Simulation summary

We ran DFT (LDA) on the (110) surface of tetragonal Ti3NbFe2 intermetallic in No. 123 (6.2 Å thick film) (remark: doubtful: it includes the strain energy of another functional's geometry) and found that its surface energy σ is 2.66 J/m2.

When hexagonal lithium cobalt germanide LiCo6Ge6 in No. 191 is calculated with DFT-PBEsol, the unit cell dimension a is 4.971 Å, the lattice parameter c is 7.582 Å, the volumetric mass density is 8.149 g cm⁻³, the average nearest-neighbour interatomic distance is 2.407 Å and the minimum nearest-neighbour distance is 2.376 Å. Experimentally, LiCo6Ge6 (P6/mmm) has a = 5.048, c = 7.729 Å (diffraction) and a density of 7.67 g/cm³.

When a neutral Mo-on-Hf antisite defect (Mo(Hf)) in cubic HfZrMoIr intermetallic in No. 216 (32 atoms per supercell, pure elements as reference) is calculated with MACE-MPA-0 (machine-learned potential), the ΔEf is 1.40 eV.

We ran DFT-r2SCAN on the (010) surface of monoclinic La6SbTe3S2 in No. 12 (6.5 Å thick film) and found that its electronic DOS in a window of about ±0.2 eV centered on the Fermi energy is 0.528 states/eV per atom.

We ran GAM on Cd substituting for Mg (Cd(Mg)) in tetragonal magnesium scandium iridium boride Mg2Sc2Ir4B in No. 139 (1-in-8 replacement) (remark: doubtful: it includes the strain energy of another functional's geometry) and found that its substitutional energy is 0.61 eV.

When vanadium substituting for Mo in tetragonal strontium iron molybdenum oxide Sr2FeMoO6 in No. 87 (1-in-4 replacement) is calculated with r²SCAN+rVV10, the electronic DOS in a window of about ±0.4 eV centered on the Fermi energy is 0.163 states/eV per atom, the degree of spin polarisation around EF is -99.06 %, the total spin moment per cell is 17 μB and the max. atomic spin moment ms is 3.893 μB.

When a sheet of monoclinic ZrSn2S2Se4 in No. 8 (1 ML) is calculated with rVV10 (remark: doubtful), the electron affinity (EA) is 5.83 eV.

We ran LAK on the (010) surface of orthorhombic ZnGeN2 in No. 33 (6.4 Å thick film) and found that its electron affinity (EA) is 4.14 eV.

We ran PET-OMat-S (machine-learned potential) on monoclinic tantalum telluride Ta2Te3 in No. 11 (remark: doubtful: it relaxed to a cell whose proportions differ from the given one's by over 8%) and found that its E_form is -0.31 eV/atom.

When the (11-20) surface of rhombohedral LaYPS in No. 160 (8.1 Å thick film) is calculated with DFT-HSE06, the workfunction is 2.75 eV.

We ran DFT-r2SCAN on the (001) surface of orthorhombic yttrium nickel germanide YNiGe2 in No. 63 (8.3 Å thick film) and found that its workfunction is 4.13 eV.

When the (001) surface of orthorhombic BaPtAl2 intermetallic in No. 63 (7.3 Å thick film) is calculated with rMS-RPBEl, the workfunction is 3.21 eV.

When a sheet of rhombohedral sodium uranium iodide Na2UI6 in No. 148 (2-layer slab) is calculated with TASK, the max. atomic spin moment ms is 2.275 μB.

When the (100) surface of tetragonal LaSc2Ga2 intermetallic in No. 139 (4.4 Å thick film) is calculated with r²SCAN+SOC, the surface energy σ is 1.18 J/m2.

We ran DFT-r2SCAN on the (110) surface of tetragonal Fe4IrAl5 intermetallic in No. 123 (8.2 Å thick film) and found that its electronic DOS in a window of about ±0.2 eV centered on the Fermi energy is 0.468 states/eV per atom, its degree of spin polarisation around EF is -29.23 % and its max. atomic spin moment ms is 2.794 μB.

We ran DFT-r2SCAN on Ta substituting for Sc (15-fold site) in Sc2Ni12P7 in P-6 (1 in 4) and found that its unit cell dimension a is 8.924 Å, its lattice parameter c is 3.547 Å, its average bond length at the dopant site (15 nearest neighbors) is 2.842 Å and its relative change in volume per atom is -0.661 %.